Task: estimate the r2SCAN+rVV10 result for the lead zirconium oxide Pb₂ZrO₅ [P2₁/c].
Answer: volume 15 Å³/atom

Q: What does DFT-r2SCAN give for the aluminum osmium oxide AlOsO₄ [Cmmm]?
A: The density is 7.88 g/cm³, the energy above competing phases is 30 meV/atom, the cohesive energy is 5.83 eV/atom and the states at Fermi level is 0.08 per eV per atom.

Task: estimate the DFT-r2SCAN result for the (110) surface of V3Fe4Ga [Im-3m].
Answer: surface energy 2.1 J/m2

Q: What does DFT-r2SCAN give for TaFe₂Rh intermetallic [P3m1]?
A: The formation energy is -0.1 eV/atom.

Q: What does DFT-r2SCAN give for Ag2SeO4 [Fd-3m]?
A: The density is 6.27 g/cm³, the energy above competing phases is 25 meV/atom and the cohesive energy is 3.32 eV/atom.

Q: What does the RPA on a reaction (on r2SCAN's orbitals) give for MnF4 [I41md] (reaction: cathode_Li)?
A: The mean voltage with Li down to 1.5 V by the RPA is 3.47 V.

Task: estimate the DFT-r2SCAN result for C1b MnPtSn.
Answer: volume 20 Å³/atom
In the lab, it shows a volume of 20.48 Å³/atom (diffraction).

Task: estimate the optB86b-vdW result for Ra5Pb2Te4 [R-3m].
Answer: energy above competing phases 29 meV/atom and states at Fermi level 0.05 per eV per atom

Task: estimate the DFT-r2SCAN result for the barium strontium copper sulfide BaSrCu₂S₃ [C2].
Answer: volume 23 Å³/atom

Q: What does DFT-r2SCAN give for the cobalt molybdenum sulfide CoMo₃S₈ [P3m1]?
A: The density is 4.53 g/cm³, the energy above competing phases is 44 meV/atom, the cohesive energy is 4.58 eV/atom and the states at Fermi level is 0.23 per eV per atom.

Task: estimate the r2SCAN+rVV10 result for Zn2PdIrS5 [Pm].
Answer: formation energy -0.6 eV/atom

Task: estimate the DFT-r2SCAN result for a (1 3 1)-oriented surface of niobium nickel silicide Nb₃Ni₂Si₃ [Cmcm] (no spin).
Answer: work function 4.6 eV

Q: What does DFT-r2SCAN give for Nb₂Si₂SbTe [P4mm]?
A: The density is 7.25 g/cm³, the energy above competing phases is 120 meV/atom, the cohesive energy is 4.91 eV/atom and the states at Fermi level is 0.35 per eV per atom.

Q: What does r2SCAN+rVV10 give for the terbium indium zirconium sulfide TbInZrS₅ [P4/nmm]?
A: The density is 3.91 g/cm³, the energy above competing phases is 247 meV/atom and the states at Fermi level is 0.02 per eV per atom.

Task: estimate the r2SCAN+U result for the iron fluoride Fe₂F₇ [Imma].
Answer: formation energy -2.3 eV/atom

Q: What does DFT-r2SCAN give for the cobalt carbide Co₃C₂ [P-3m1]?
A: The density is 5.73 g/cm³, the energy above competing phases is 306 meV/atom, the cohesive energy is 5.58 eV/atom and the states at Fermi level is 0.54 per eV per atom.

Q: What does r2SCAN+rVV10 give for the indium molybdenum oxide InMoO₆ [P2₁/m]?
A: The formation energy is -1.6 eV/atom.

Task: estimate the DFT-r2SCAN result for BaY2MnHPO2F2 [P63mc].
Answer: net magnetic moment 0.0 μB/atom

Task: estimate the DFT-r2SCAN result for ZnBeWMoN4 [R3m].
Answer: formation energy -0.7 eV/atom

Task: estimate the DFT-r2SCAN result for germanium [I-42d].
Answer: density 6.20 g/cm³, energy above competing phases 453 meV/atom, cohesive energy 3.43 eV/atom and states at Fermi level 0.36 per eV per atom
In the lab, Ge (diamond structure, Fd-3m) shows a cohesive energy of 3.85 eV per atom (single crystal). In the lab, Ge (α, Fd-3m) shows a density of 5.32 g/cm³.

Task: estimate the DFT-HSE06 result for the mercury cobalt sulfide HgCoS₂ [R3m].
Answer: computed band gap 1.9 eV

Q: What does PBEsol+DMFT at 600 K, paramagnetic give for NaSrNbVO₆ [I4₁22] (double counting: following, bands: pbesol, kelvin: 600)?
A: The paramagnet's gap by DMFT is 0.0 eV, the mass enhancement by DMFT is 1.84, the electronic heat capacity coefficient γ by DMFT, per formula unit is 11.5 mJ/(mol K²), the paramagnet's largest lasting local moment along one axis by DMFT is 0.58 μB and the largest instantaneous local moment along one axis by DMFT is 1.57 μB.

Q: What does r2SCAN+rVV10 give for SbAsTe₃ [C2/m]?
A: The computed band gap is 0.6 eV.

Q: What does DFT-r2SCAN give for HfVZn₂ intermetallic [P3m1]?
A: The density is 9.31 g/cm³, the energy above competing phases is 47 meV/atom, the cohesive energy is 3.66 eV/atom and the states at Fermi level is 0.47 per eV per atom.